Calculated properties

r²SCAN+rVV10 gives Cs2P2S6 (space group Immm) an average volume per atom of 29.4 Å3/atom.

DFT-PBE gives Na2O4Se (space group Fddd) an average volume per atom of 14.6 Å3/atom. Experimentally, Na2O4Se (Fddd) has a volume of 13.94 Å³/atom (diffraction).

DFT (r2SCAN) predicts that Nb2O4Rb (space group Cmc21) has an average volume per atom of 15.3 Å3/atom.

r²SCAN+rVV10 gives RbMoI6 (space group P21/m) an average volume per atom of 42.4 Å3/atom.

DFT (r2SCAN) predicts that ReSiTh (space group I41md) has an average volume per atom of 21.3 Å3/atom.

hybrid DFT (HSE06) predicts that MgSiF6 (space group R-3) has an average volume per atom of 11.9 Å3/atom.

r²SCAN+rVV10 predicts that Tl2PtSe2 (space group Pbam) has an average volume per atom of 25.7 Å3/atom.

r²SCAN+U gives Ba3La2O12Ti3 (space group R3) (spin-restricted) an average volume per atom of 15.2 Å3/atom.

r²SCAN+rVV10 predicts that 2H-AuAlO2 (space group P63/mmc) has an average volume per atom of 11.0 Å3/atom.

DFT (r2SCAN) predicts that PdYbZn (space group Pnma) has an average volume per atom of 19.2 Å3/atom.

DFT (r2SCAN) gives B2TcV (space group Pmc21) an average volume per atom of 9.4 Å3/atom.

DFT (r2SCAN) gives Mg2Zn3S5 (space group C2) an average volume per atom of 20.8 Å3/atom.

DFT (r2SCAN) predicts that Fe3K8S8 (space group C2) has an average volume per atom of 27.6 Å3/atom.

r²SCAN+rVV10 gives BrNNb (space group R-3m) an average volume per atom of 17.4 Å3/atom.

DFT (r2SCAN) predicts that Cd3O5PdRb (space group P2/m) has an average volume per atom of 13.7 Å3/atom.

DFT (r2SCAN) predicts that Co3NbRh4 (space group P4/mmm) has an average volume per atom of 13.3 Å3/atom.